Simulation summary

1. alpha-manganese telluride: PBE density of states within about 0.4 eV of the Fermi level 0.282 states/eV per atom, largest spin moment on one atom 4.053 μB; vs experiment: ordered moment 4.8 μB (hexagonal NiAs type, for Mn, neutron diffraction)
2. scandium niobate (I4_1/a, No. 88), (001) surface plane, 10.6 Å thick: PBEsol (remark: doubtful: it includes the strain energy of another functional's geometry) surface energy 0.85 J/m2
3. CGeSi2 (R3m, No. 160), (11-20) surface plane, 5.0 Å thick: PBE work function 4.83 eV
4. Hf2O12Si3Zr (P1, No. 1): revPBE (remark: doubtful: it includes the strain energy of another functional's geometry) formation energy -2.83 eV/atom
5. α-cristobalite silica: SevenNet-0 (machine-learned potential) formation energy -2.85 eV/atom; vs experiment: formation enthalpy -908.3 kJ/mol (298 K)
6. Al2CoRu (P2_1, No. 4), (100) surface plane, 9.3 Å thick: PBE work function 4.43 eV
7. NiPdSi2 (P2_1/m, No. 11), (010) surface plane, 3.4 Å thick: PBE work function 4.59 eV
8. FeSb2Sc3Y3 (Amm2, No. 38): LAK volume 25.3 Å³/atom
9. ordered Ta0.5Nb0.5C (P-6m2, No. 187), (11-20) surface plane, 6.0 Å thick: r2SCAN (remark: doubtful: it includes the strain energy of another functional's geometry) surface energy 2.59 J/m2
10. ε-hafnium dihydride (I4/mmm, No. 139): r2SCAN lattice constant a 3.457 Å, lattice constant c 4.299 Å; vs experiment: a = 3.461, c = 4.395 Å (diffraction)
11. Ge2N8Si3Zr (Pm, No. 6): PET-MAD-S 1.6 (machine-learned potential) bulk modulus 190 GPa
12. rock-salt GaP (Fm-3m): PBE (remark: doubtful) density of states within about 0.4 eV of the Fermi level 0.488 states/eV per atom
13. rutile iridium oxide, neutral O_i, 24-atom supercell, O-rich conditions: PBEsol formation energy 3.56 eV
14. trigonal Te (P3121), neutral Cu interstitial, 27-atom cell: PBE+D3(BJ) largest shift of a host atom 0.287 Å
15. GeN4Si2 (P2_1/m, No. 11), neutral V_N (site 2 of 4), 28 atoms per supercell, pure elements as reference: PBEsol (remark: doubtful) formation energy 5.15 eV
16. AlInO4Zn (R3m, No. 160), (11-20) surface plane, 6.6 Å thick: HSEsol theoretical smallest direct gap 3.237 eV